Benchmark for YGa2 (P6/mmm)

Superconducting temperature
- calculated, r2SCAN, by Allen and Dynes formula: 1.8 K
- calculated, r²SCAN: 1.6 K
- calculated, r2SCAN, by McMillan's formula: 1.7 K
- expt.: 1.68 K (C32)

Melting point
- calculated, GGA-PBEsol: 1552 K
- expt.: 1623 K (congruent melting)

Band gap
- calculated, HSE: 0.00 eV
- calculated, r2SCAN+rVV10: 0.00 eV
- calculated, GGA-PBE: 0.00 eV
- calculated, GGA-PBEsol: 0.00 eV
- calculated, LAK: 0.00 eV
- calculated, vdW-DF-C09: 0.00 eV
- calculated, revTPSS: 0.00 eV
- calculated, r²SCAN: 0.00 eV
- calculated, optB88-vdW: 0.00 eV
- calculated, PBEsol+SOC: 0.00 eV
- calculated, optB86b-vdW: 0.00 eV
- calculated, rSCAN: 0.00 eV
- calculated, r2SCAN+SOC: 0.00 eV
- calculated, DFT-LDA: 0.00 eV
- expt.: 0 eV (C32, a metal, no gap)

Formation energy
- calculated, GGA-PBE: -0.666 eV/atom
- calculated, PBE0: -0.753 eV/atom
- calculated, optB86b-vdW: -0.696 eV/atom
- calculated, r²SCAN: -0.773 eV/atom
- calculated, vdW-DF3-opt2: -0.689 eV/atom
- calculated, RPBE: -0.637 eV/atom
- calculated, r2SCAN0: -0.808 eV/atom
- calculated, PET-MAD (a learned potential that was trained on r2SCAN), at its own relaxed structure and not DFT's: -0.776 eV/atom
- calculated, PBE+rVV10L: -0.682 eV/atom
- calculated, GGA-PBEsol: -0.72 eV/atom
- calculated, HSE: -0.748 eV/atom
- calculated, PET-OMat (a learned potential that was trained on PBE), at its own relaxed structure and not DFT's: -0.654 eV/atom
- calculated, DFT-LDA: -0.749 eV/atom
- calculated, vdW-DF-cx: -0.717 eV/atom
- expt.: -204.3 kJ/mol, or -0.7058 eV/atom (formation enthalpy, powder, high-temperature direct synthesis calorimetry)

Lattice constant a
- calculated, r²SCAN: 4.173 Å
- calculated, SCAN: 4.173 Å
- calculated, HSEsol: 4.154 Å
- calculated, r2SCANh: 4.168 Å
- calculated, revPBE+D3: 4.185 Å
- calculated, vdW-DF-cx: 4.18 Å
- calculated, revTPSS: 4.18 Å
- calculated, vdW-DF3-opt2: 4.191 Å
- calculated, GGA-PBE: 4.22 Å
- calculated, HSE: 4.189 Å
- calculated, PBE0: 4.192 Å
- calculated, GGA-PBEsol: 4.161 Å
- calculated, RPBE: 4.258 Å
- calculated, r2SCAN0: 4.167 Å
- expt.: 4.197 Å (polycrystal, powder X-ray diffraction)
- expt.: 4.217 Å (diffraction)
- expt.: 4.2 Å

Volume
- calculated, HSE: 20.99 Å³/atom
- calculated, vdW-DF-C09: 20.37 Å³/atom
- calculated, r2SCANh: 20.82 Å³/atom
- calculated, rVV10: 21.39 Å³/atom
- calculated, PBE0: 20.91 Å³/atom
- calculated, DFT-LDA: 19.54 Å³/atom
- calculated, SevenNet-0 (machine-learned potential): 21.17 Å³/atom
- calculated, r²SCAN: 20.82 Å³/atom
- calculated, RPBE: 21.77 Å³/atom
- calculated, PET-OMat (a learned potential that was trained on PBE), at its own relaxed structure and not DFT's: 21.14 Å³/atom
- calculated, GGA-PBEsol: 20.21 Å³/atom
- calculated, BLYP: 22.25 Å³/atom
- calculated, r2SCAN+D4: 20.57 Å³/atom
- calculated, GGA-PBE: 21.16 Å³/atom
- expt.: 21.10 Å³/atom (diffraction)
- expt.: 21.05 Å³/atom (diffraction)